Simulation summary

formula & space group & system & method & remark & result & lab value \\
\hline
ScInAl2N4 & Cmmm & at 6 GPa & PBEsol & - & volume 10.1 Å³/atom & - \\
TaMo3Se6Te2 & Cm & -2% uniaxial strain along [100] & r2SCAN+D3(BJ) & - & lattice constant a 26.57 Å; lattice constant b 3.406 Å; lattice constant c 5.888 Å; density 7.624 g/cm³; mean distance to the nearest neighbour 2.569 Å; shortest distance from Mo to its first shell of neighbours 2.530 Å & - \\
HfZrCo2Zn2 & Amm2 & - & r²SCAN & - & formation energy -0.32 eV/atom & - \\
Ti2Ir2In & P4/mbm & - & r²SCAN & - & density of states within about 0.2 eV of the Fermi level 0.649 states/eV per atom & - \\
ZrSnPtSe3Te3 & Cm & +2.4% biaxial strain in the (100) plane & r2SCAN+rVV10 & - & calculated band gap 0.00 eV & - \\
ordered TiS0.5Se1.5 & - & sheet, on the lattice of Sn2SSe3 & rSCAN & doubtful: the cells may differ in a second way, such as a distortion that only some of them made, so their differences needn't come from the stated change & calculated band gap 0.65 eV & - \\
Mg5Zr3 & I4/mmm & -3% biaxial strain in the (001) plane & HSE06 & - & volume 21.3 Å³/atom & - \\
FeNiAl2 & P4/mmm & - & HSE12 & - & lowest optical phonon at the zone centre (negative if imaginary) 202.2 cm⁻¹ & - \\
SrIr2P2 & I4/mmm & -1.5% uniaxial strain along [110] & PBEsol & - & volume 18.0 Å³/atom & - \\
C2ZnN2 & I-42d & - & HSE06+D3 & - & volume 21.0 Å³/atom & - \\
NbAg5 & P4/mmm & - & TM & - & reflectance at 589 nm 66.99 %; refractive index at 589 nm 1.668; extinction coefficient at 589 nm 3.618; refractive index at 193 nm 1.010; extinction coefficient at 193 nm 1.549 & - \\
TaV3O8 & R-3 & - & r²SCAN & - & bulk modulus 268 GPa & - \\
HfO2 & Pmn21 & - & HSE06 & doubtful & hole mass (harmonic mean over directions) 2.910 m_e & - \\
TaGe2 & P6222 & - & PBEsol & - & formation energy -0.31 eV/atom & - \\
NbMoIr6 & P-6m2 & +0.8% uniaxial strain along [1-100] & r²SCAN & - & volume 14.7 Å³/atom & - \\
Ti4PtNiAl6 & Imm2 & +0.5% biaxial strain in the (001) plane & r²SCAN & - & longest distance from Ti to its first shell of neighbours 2.942 Å; strain normal to the (001) plane -0.435 % & - \\
FeCo2Pd & P4/mmm & - & MACE-MPA-0 (machine-learned potential) & - & formation energy 0.04 eV/atom & - \\
TaCoSi & Cmcm & - & PBEsol & - & bulk modulus 250 GPa & - \\
PbSrBiSbO6 & F-43m & - & PET-MAD-S 1.6 (machine-learned potential) & - & lowest optical phonon at the zone centre (negative if imaginary) -205.1 cm⁻¹ & - \\
La2As4O8BrCl & I4/mmm & - & r²SCAN & - & hole mass (harmonic mean over directions) 0.988 m_e & - \\
calcite-type YbBO3 & - & - & SevenNet-l3i5 (machine-learned potential) & - & volume 12.6 Å³/atom & YbBO3 (P63/mcm): volume 10.53 Å³/atom (diffraction) \\
V2PdAuS4 & P-31m & - & PBEsol & - & formation energy -0.80 eV/atom & - \\
BaSrLiRuO6 & F-43m & - & LDA & - & volume 11.8 Å³/atom & - \\
Hf2Cu2PbSiAs2 & P-4m2 & - & r²SCAN & - & density 10.41 g/cm³; mean distance to the nearest neighbour 2.637 Å; lattice constant a 3.794 Å; lattice constant c 9.632 Å; mean distance from the Pb site to its 8 nearest neighbours 2.823 Å & - \\
Hf3In2 & R-3m & at 2 GPa & PBEsol & - & density of states within about 0.2 eV of the Fermi level 0.954 states/eV per atom & - \\
Ti2Ir & Fd-3m & - & PBEsol & - & volume 16.0 Å³/atom & - \\
Fe3Ga2Si4 & Cmcm & - & PBEsol & - & volume 12.2 Å³/atom & - \\
Sr3Tl & P4/mmm & - & HSE12s & doubtful & density of states within about 0.2 eV of the Fermi level 0.620 states/eV per atom & - \\
InSeO3Cl & P21/m & - & B1WC & - & calculated band gap 3.93 eV & - \\
W2CoPtNi2 & P4mm & - & WC & - & density of states within about 0.2 eV of the Fermi level 1.077 states/eV per atom; spin polarisation near the Fermi level -36.76 %; largest spin moment on one atom 1.351 μB & - \\
Mn2Fe5In & I4/mmm & on the lattice of Mn2Fe5Al & r²SCAN & - & density of states within about 0.2 eV of the Fermi level 0.622 states/eV per atom; spin polarisation near the Fermi level 3.31 %; largest spin moment on one atom 2.733 μB & - \\
PbTi2SnO6 & Fm-3m & - & r²SCAN & doubtful & mean electron effective mass 0.71 m_e & - \\